Computed values

TiS2O6 (P-3m1), on the lattice of ZrS2O6 | PBEsol+DMFT | computed band gap: 2.2 eV
La4CuPdSn8 (Cm) | HSE06 | computed band gap: 0.0 eV
SrCd5Bi4 (P-3m1) | LDA | computed band gap: 0.0 eV
In8Al2N8BiSb (Pm) | HSE06 | computed band gap: 0.0 eV
ZnV2O6 (C2) | DD-r2SCANH (remark: doubtful: the cell's symmetry or starting geometry may have kept it from a lower structure) | computed band gap: 4.8 eV; vs lab value: optical gap = 2.09 eV (from a Tauc plot for an indirect gap, at an unstated temperature, by diffuse reflectance, on a powder)
Ir2Pd2CoNi3Si4 (Fmm2), +0.75% shear strain between [010] and [100] | HSE06 | computed band gap: 0.0 eV
TiHf2S3Se3 (R3) | HSE06 | computed band gap: 1.0 eV
Mg2Pb2S2TeSe (Pm) | HSE06 | computed band gap: 2.0 eV
Ba2Cu2MnO2Se2 (I4/mmm) | AM05 | computed band gap: 0.0 eV
Ba2YInAg2S2Se4 (C2/m), +1.5% uniaxial strain along [100], other dimensions held | r2SCAN | computed band gap: 0.9 eV
Ta3SBr7 (Cm) | HSE12 | computed band gap: 1.9 eV
IrCu5 (R32), -1.5% biaxial strain in the (10-10) plane | HSE12s | computed band gap: 0.0 eV
NbRu3 (I4/mmm), -3.6% uniaxial strain along [001] | r2SCAN | computed band gap: 0.0 eV; vs lab value: unstrained NbRu3 (phase not stated): band gap = 0 eV (a metal, no gap)
Pd6Si (P4/mmm), at 2 GPa | HSE06 | computed band gap: 0.0 eV
LaNd2SnO (P4/mmm) | HSE06 | computed band gap: 0.0 eV
Sc6SnGeS4 (C2/m) | HSEsol | computed band gap: 0.0 eV